Calculated properties

compound  space group  case  theory  volume [Å³ per atom]  lab value
ZrSeS  P-3m1  -  rev-vdW-DF2  24  -
C22H10Cl4N2  P-1  at 2 GPa  PET-MAD-S 1.6+D3(BJ) (machine-learned potential)  11  C22H10Cl4N2 (P-1) at ambient pressure: volume 12.57 Å³/atom (174 K, diffraction)
AuGaCl4  I-4  -  HSE06  31  -
C2ZnN2  I-42d  at 8 GPa  rVV10  14  -
ordered In0.8Al0.2P0.6Sb0.4  Imm2  -  PET-MAD-S 1.6 (machine-learned potential)  28  -
Mg3TiRh4  P4/mmm  +3.6% uniaxial strain along [001]  PET-OMAD-S (machine-learned potential)  15  -
Mn5Pd  P-62m  -  r2SCAN  11  -
SnHg4SeTe4  Imm2  -  r2SCAN  36  -